According to TM, TiW2O6 (P-6m2) has a density of states within about 0.2 eV of the Fermi level of 0.214 states/eV per atom.
At the hybrid DFT (HSE06) level, Ag2O (P4_2/mnm) (remark: doubtful: it includes the strain energy of another functional's geometry) shows a formation energy of 0.05 eV per atom. When Ag2O (Pn-3m) is measured, the formation enthalpy is -31 kJ/mol (298 K, Kubaschewski thermochemical tables).
At the hybrid DFT (HSE06) level, MoW6Al (R-3m) shows a volume of 15.6 Å³ per atom.
According to AM05, hexagonal RuZrAs has a volume of 16.0 Å³ per atom.
According to SevenNet-l3i5 (machine-learned potential), HgPb4SeTe4 (I4/mmm) has a formation energy of -0.35 eV per atom.
According to r2SCAN+rVV10, 2H-MoTe2 (P6_3/mmc) (biaxially strained by -0.75% in the (11-20) plane) has a strain normal to the (11-20) plane of 0.272 %.
According to r2SCAN+rVV10, WHfSe4 (P2/m) has a density of states within about 0.2 eV of the Fermi level of 0.512 states/eV per atom.
According to PET-MAD-S 1.6 (machine-learned potential), Al2Ga3As5 (I-4m2) (biaxially strained by +2% in the (001) plane) has an energy relative to the unstrained cell of 5.810 meV/atom and a mean in-plane stress, positive in tension of 2.003 GPa.
At the DFT (r2SCAN) level, PtGe4S3Te2 (I4mm) (remark: doubtful) shows a lattice constant c of 29.78 Å.
At the DFT (r2SCAN) level, KSbF6 (Fm-3m) (+0.5% uniaxial strain along [001]) shows an energy relative to the unstrained cell of -0.066 meV/atom and a uniaxial stress, positive in tension of 0.235 GPa.
At the PBEsol+DMFT level, RuCoAs2 (P2_1/m) shows a largest lasting moment of a d shell in the paramagnet of 0.107 μB, a largest instantaneous moment of a d shell of 1.440 μB and a mass enhancement of the quasiparticles of 1.233.
At the DFT (r2SCAN) level, CrZr6Sb2 (P-62m) (uniaxial [1-100] strain of -1%) shows a mean transverse strain of 0.432 %.
At the rVV10 level, C6H12N2S4 (P-1) shows a lowest optical phonon at the zone centre (negative if imaginary) of 68.35 cm⁻¹.
According to mBEEF, PbTl2Br4 (C2/m) (uniaxial [100] strain of -3.6%) has a mean electron effective mass of 0.34 electron masses.
According to v2-sregTM, InGa2AgSc4 (R-3m) (pressurized to 16 GPa) has a density of states within about 0.2 eV of the Fermi level of 0.806 states/eV per atom.
According to DFT (PBEsol), Al6Nb (C2/m) (uniaxial [001] strain of -0.8%) has a density of states within about 0.2 eV of the Fermi level of 0.490 states/eV per atom, an energy relative to the unstrained cell of 0.599 meV/atom and a uniaxial stress, positive in tension of -1.345 GPa.
According to DFT (PBEsol), YMgNO (Pca2_1) (with the lattice vectors of MgLaNO) has a bulk modulus of 44 GPa.
At the PET-OMat-S (machine-learned potential) level, Pd2ScCaAs2 (P-3m1) shows a volume of 19.5 Å³ per atom.
At the hybrid DFT (HSE06) level, φ-In2Ag (I4/mcm) (uniaxial strain ∥ [001]: +1.5%, transverse dimensions constant) shows a density of states within about 0.2 eV of the Fermi level of 0.346 states/eV per atom.
At the DFT (r2SCAN) level, AuPd (R-3m) shows a formation energy of -0.08 eV per atom.
According to r2SCAN+D3(BJ)+SOC, NbTa5C3 (P31m) (with the lattice vectors of Hf5NbC3) has a density of states within about 0.2 eV of the Fermi level of 0.225 states/eV per atom.
According to DFT-LDA, In3GaP2Sb2 (Pm) (remark: doubtful: it includes the strain energy of another functional's geometry) has a formation energy of -0.10 eV per atom.
According to SevenNet-0 (machine-learned potential), VNbLi2S4 (P-6m2) has a volume of 15.3 Å³ per atom.
According to DFT (PBEsol), Zr2HfScN4 (P2/m) has an elastic Debye temperature of 662.4 K.
At the DFT (PBEsol) level, HfAg2Cs2S4 (C222) (with the lattice vectors of Cs2Na2HfS4) shows a mean electron effective mass of 0.36 electron masses.
At the PET-OMAD-S (machine-learned potential) level, ramsdellite TiO2 (Pnma) (uniaxial [010] strain of +3%) shows a volume of 11.5 Å³ per atom. As measured, unstrained TiO2 (Pnma) has a volume of 11.43 Å³/atom (diffraction).
According to DFT (r2SCAN), Zn6Cu3Ta2Hf (Cmm2) has a density of 10.71 g/cm³, a mean distance to the nearest neighbour of 2.594 Å, a lattice constant a of 4.061 Å, a lattice constant b of 12.13 Å, a lattice constant c of 7.071 Å and a mean distance from the Cu site to its 13 nearest neighbours of 2.752 Å.
According to PBEsol+SOC, Al5Ru4Ge (Cmmm) has a calculated band gap of 0.00 eV.
According to SG4, NiCoMn5 (R3m) (biaxially strained by +2% in the (0001) plane) has a density of states within about 0.2 eV of the Fermi level of 1.520 states/eV per atom.
According to BEEF-vdW, Al2InTlPo4 (P4/nbm) (remark: doubtful: it includes the strain energy of another functional's geometry) has an energy relative to the I422 order of 0.154 meV/atom.
According to hybrid DFT (HSE06), ZnGa2SnO6 (R3) (+2% uniaxial strain along [11-20]) (remark: doubtful) has a hole mass (harmonic mean over directions) of 2.186 m_e.
At the r2SCAN+rVV10 level, MoWNbS6 (Cm) shows a density of states within about 0.2 eV of the Fermi level of 0.306 states/eV per atom.